Calculated properties

| Crystal | Space group | System | Method | Remark | Result | measured |
|---|---|---|---|---|---|---|
| CdZn3S3Se | R3m, #160 | uniaxial [0001] strain of -1% | r2SCAN meta-GGA | - | theoretical band gap 2.03 eV | - |
| CuAu-ordered GaAlAs2 | P-4m2, #115 | - | PET-OMat-S (machine-learned potential) | - | formation energy -0.41 eV/atom | - |
| CdZn3O4 | R3m, #160 | - | MACE-MPA-0 (machine-learned potential) | - | volume 13.5 Å³/atom | - |
| Au4Cd | R-3m | - | DFT (PBE) | - | density of states within about 0.2 eV of the Fermi level 0.301 states/eV per atom | - |
| Zr3Cu4Ga2 | P-62m, #189 | - | SevenNet-0 (machine-learned potential) | - | formation energy -0.33 eV/atom | - |
| CdAg | P-6m2, #187 | - | DFT-LDA | - | volume 17.5 Å³/atom | CdAg (Pm-3m): volume 18.46 Å³/atom (diffraction) |
| HfVO4 | P-42_1m, #113 | - | DFT (PBEsol) | - | volume 11.1 Å³/atom | - |
| elpasolite Cs2LiYCl6 | Fm-3m | - | DFT (PBEsol) | - | volume 27.8 Å³/atom | volume 28.82 Å³/atom (diffraction) |
| CuAu3 | Pm-3m, #221 | - | DFT (PBEsol) | doubtful | density of states within about 0.2 eV of the Fermi level 0.322 states/eV per atom; mean Fermi velocity 8.259 10⁵ m/s | - |
| IrRhCo2 | Cm | -2% uniaxial strain along [010] | DFT (PBEsol) | - | lattice constant a 8.597 Å; lattice constant b 2.570 Å; lattice constant c 4.427 Å; density 14.26 g/cm³; mean distance to the nearest neighbour 2.521 Å; shortest distance from Rh to its first shell of neighbours 2.526 Å | - |
| WSeO6 | P4mm, #99 | - | revTPSS | - | electron effective mass 0.82 m_e | - |
| LiZr2S4 | C2/m, #12 | (100) in-plane biaxial strain of -2.4% | DFT (PBE) | - | volume 20.0 Å³/atom | - |
| WMoGeSi3 | Amm2, #38 | - | vdW-DF | - | formation energy -0.06 eV/atom | - |
| Pb2TiSnO6 | P4mm, #99 | (001) in-plane biaxial strain of -1% | DFT (PBEsol) | - | strain normal to the (001) plane 2.064 % | - |
| iron(II) sulfide | P6_3/mmc, #194 | - | rev-vdW-DF2 | - | formation energy -0.44 eV/atom | FeS (troilite, P-62c): formation enthalpy -101 kJ/mol, or -0.523 eV/atom |
| gold | Im-3m, #229 | - | DFT (PBEsol) | - | density 18.90 g/cm³; mean distance to the nearest neighbour 2.822 Å; lattice constant a 3.259 Å; mean distance from the Au site to its 8 nearest neighbours 2.822 Å | Au (Fm-3m): density 19.3 g/cm³ (pure) |
| TaV4WC6 | P-6, #174 | (0001) in-plane biaxial strain of -0.8% | r2SCAN+rVV10 | - | density of states within about 0.4 eV of the Fermi level 0.822 states/eV per atom | - |
| Ga5NSb4 | I-4 | - | DFT (PBEsol) | - | volume 23.9 Å³/atom | - |
| tetragonal barium titanate | P4mm, #99 | uniaxial [001] strain of +0.5% | vdW-DF-cx | doubtful | hole mass (harmonic mean over directions) 1.162 m_e | - |
| BaCa2PAs | P4mm, #99 | - | DFT (PBE) | - | theoretical smallest direct gap 1.836 eV | - |
| MgZn4O5 | Imm2, #44 | uniaxial [010] strain of +2.4% | GLLB-SC | - | theoretical band gap 2.87 eV | Mg0.2Zn0.8O (wurtzite, P63mc): band gap 3.58 eV (film, 300 K, UV-Vis transmittance and reflectance) |
| Se2S | C2, #5 | (001) in-plane biaxial strain of -3% | PET-OMAD-S+D3(BJ) (machine-learned potential) | doubtful: it relaxed to a cell whose proportions differ from the given one's by over 8% | volume 20.5 Å³/atom | - |
| Na2HgO2 | I4/mmm, #139 | - | DFT (PBE) | - | volume 16.2 Å³/atom | volume 15.49 Å³/atom (diffraction) |
| AlCu2InO4 | P-3m1, #164 | (0001) in-plane biaxial strain of -2.4% | DFT (PBEsol) | - | volume 11.4 Å³/atom | - |
| WMoTe4 | - | sheet, uniaxial ΔL/L_0 = +1.5% along the in-plane direction orthogonal to a shortest lattice vector | DFT (PBE) | - | ionization potential 4.79 eV | - |
| In2GaAlSb4 | R3m, #160 | - | DFT-LDA | - | formation energy -0.12 eV/atom | - |
| HgZnSe2 | P3m1 | P3m1 order with 38% unlike pairs | r2SCAN meta-GGA | - | density 6.752 g/cm³; mean distance to the nearest neighbour 2.522 Å; lattice constant a 4.169 Å; lattice constant c 27.70 Å | - |
| fluorite-type cobalt disilicide | - | +1.6% biaxial strain parallel to (001), zero out-of-plane strain | vdW-DF2 | without LO-TO splitting | highest zone-center phonon 270 cm-1 | - |
| Cs2AgTiF6 | Fm-3m, #225 | - | DFT (PBEsol) | - | formation energy -2.68 eV/atom | - |
| Ba2SrTi3O9 | Cmmm, #65 | uniaxial [100] strain of +0.8% | rigid-ion Morse (force field) | - | volume 12.6 Å³/atom | - |
| Hf2SSe3 | P3m1 | -1% biaxial strain in the (0001) plane | rVV10 | doubtful: the result may owe much to the strain of another method's geometry | theoretical band gap 0.16 eV | unstrained Hf2SSe3 (alloy, P-3m1): band gap 1.35 eV (300 K, optical absorption edge) |
| lead hafnate | Pbam, #55 | uniaxially strained by +1% along [010], zero transverse strain | HSE06@PBE | - | theoretical smallest direct gap 3.752 eV | unstrained PbHfO3 (perovskite, Pbam): band gap 3.4 eV (optical measurement) |